First-principles data

HSE06@PBE predicts that In4SSeTe2 (space group P3m1) has a computed lowest direct band-gap energy E_dir of 0.498 eV.
DFT-PBEsol predicts that NbRu2Ti (space group P4/mmm) has a mean atomic volume of 14.8 Å^3/atom.
DFT-PBE gives C5GeSi4 (space group R3m) an enthalpy of formation of -0.13 eV atom⁻¹.
DFT-PBE gives HgMnS2 (space group P3m1) (lattice parameters set to HgZnS2 values) a maximum atom-resolved spin moment of 4.278 Bohr magnetons.
HSE06@PBE predicts that GeN2OSi (space group Cm) (under uniaxial strain of +3% in the [010] direction, other dimensions fixed) has a computed lowest direct band-gap energy E_dir of 4.624 eV.
r2SCAN+D3(BJ) predicts that nevskite (BiSe) has a mean atomic volume of 30.0 Å^3/atom. Measurements on BiSe (Fm-3m) find a volume of 26.87 Å³/atom (diffraction).
DFT (LDA) predicts that InNbS4 (space group R-3m) (pressure: 20 GPa) has a computed band gap of 0.00 eV.
WC predicts that CrNiSe2 (space group P-3m1) (+0.8% axial strain in the [1-100] direction) has a net spin moment of 0.56 μB/atom.
CHGNet 0.3.0 (machine-learned potential) gives CaFeOS (space group Cmc21) (remark: doubtful: it relaxed to a cell whose proportions differ from the given one's by over 8%) a bulk modulus B of 60 GPa.
DFT-PBEsol predicts that Ge2NiSi2Ti (space group C2) has an a of 4.837 Å, a lattice parameter b of 8.049 Å, a lattice parameter c of 4.963 Å, a mass density of 6.049 g/cm3, an average nearest-neighbor distance of 2.560 Å and a cell angle beta (conventional cell) of 118.9 degrees.
WC gives AlLuO3 (space group R-3) (remark: doubtful: it includes the strain energy of another functional's geometry) an enthalpy of formation of -3.32 eV atom⁻¹.
DFT-PBEsol predicts that Ge3Ni5 (space group C2/c) ((100)-plane biaxial strain: -3%) has an electronic density of states near the Fermi level (within about 0.4 eV) of 0.515 states/eV per atom, a strain energy of 20.67 meV atom⁻¹ and an average in-plane stress (σxx + σyy)/2 (tensile > 0) of -9.255 GPa.